[PBE] C54 TiGe2 (No. 70), compare: elements: volume in PBE = 16.16 Å³ per atom, formation energy in PBE = -0.422 eV per atom; vs observed: volume 15.97 Å³/atom (diffraction)
[our DFT code (LDA, rigid bands)] H/Ge1Si2/H stack (1% compressive strain, 1.5E13 electrons/cm²): Stark shift of the gap = 75 meV
[r2SCAN] AlCuBr4 (No. 112): volume = 29 Å³ per atom; vs observed: volume 29.04 Å³/atom (293 K, diffraction)
[PBE] (110) Ir3Cr surface (No. 221): surface energy = 2.9 J/m²
[r2SCAN] Na7B3N3Cl7 (No. 25): formation energy = -1.8 eV per atom
[VASP (PBEsol with hybrid band edges)] Zn-doped AlSb (10^19 cm⁻³) grown at 800 °C with an anion share of 0.5: log10 of the holes per cm³ = 19.00, acceptor level = 0.0335 eV, log10 of the solubility per cm³ = 19.80, supersaturation = -0.343 eV
[r2SCAN] tetragonal Pb2CsCl5: volume = 31 Å³ per atom; vs observed: volume 30.19 Å³/atom (223 K, diffraction)
[r2SCAN] Bi2Pb5Tl2Te10 (No. 166): formation energy = -0.4 eV per atom